First-principles data

| formula | space group | system | measured | theory | result |
|---|---|---|---|---|---|
| w-BN | P63mc | - | BN (F-43m): volume = 5.91 Å³/atom (diffraction) | r2SCAN meta-GGA | V/N 5.9 A^3/atom |
| CrHfO6Sr2 | C2/m, no. 12 | - | - | r2SCAN meta-GGA | largest on-site spin moment 2.060 μB |
| rock-salt AlAs | Fm-3m, no. 225 | - | - | DFT (PBE) | N(E) within ~0.2 eV of EF 0.426 states/eV per atom; mean magnitude of the group velocity on the Fermi surface 7.433 10⁵ m/s |
| GaN2Sc | Pmmn, no. 59 | - | - | DFT (PBE) | lowest optical-branch frequency at the BZ center (negative for an imaginary mode) -60.74 cm^-1; average high-frequency dielectric constant 9.255; n_avg (long-wavelength limit, mean over directions) 3.042 |
| NbWS2Se2 | P3m1 | -2.4% biaxial strain in the (0001) plane | - | PBE+D3(BJ) | V/N 18.4 A^3/atom |
| Mg2SnGeN4 | Pc | -1% uniaxial strain along [001] | - | HSE06@PBE | calculated Eg 3.01 eV |
| CSiSnTa | Pmm2, no. 25 | - | - | PET-MAD-S 1.6 (machine-learned potential) | V/N 16.8 A^3/atom |
| O4ScTa | P-4m2, no. 115 | lattice parameters set to AlTaO4 values | - | r2SCAN meta-GGA | hole effective mass (harmonic mean over directions) 1.062 mₑ |
| Ba2Cu2PSb | P-6m2, no. 187 | -1% biaxial strain parallel to (0001) | - | PET-OMat-S (machine-learned potential) | strain-induced change in total energy 1.813 meV atom⁻¹; average in-plane stress (σxx + σyy)/2 (tensile > 0) -1.089 GPa |
| MgO2Sn | - | 2D sheet, uniaxial strain εxx = +1.5%, x ∥ shortest lattice vector | - | PET-OMat-S+D3(BJ) (machine-learned potential) | strain-induced change in total energy 1.066 meV atom⁻¹; uniaxial stress (tension positive) 0.579 N/m |
| GaInSSe | P3m1, no. 156 | (0001)-plane biaxial strain: +2.4%, cell clamped out of plane | - | MACE-MPA-0+D3(BJ) (machine-learned potential) | strain-induced change in total energy 9.506 meV atom⁻¹; average in-plane stress (σxx + σyy)/2 (tensile > 0) 2.334 GPa |
| B2 RuAl | Pm-3m | +3% biaxial strain in the (001) plane, other dimensions held | - | DFT (PBE) | N(E) within ~0.2 eV of EF 0.868 states/eV per atom; mean magnitude of the group velocity on the Fermi surface 5.124 10⁵ m/s; strain-induced change in total energy 33.00 meV atom⁻¹; average in-plane stress (σxx + σyy)/2 (tensile > 0) 11.99 GPa |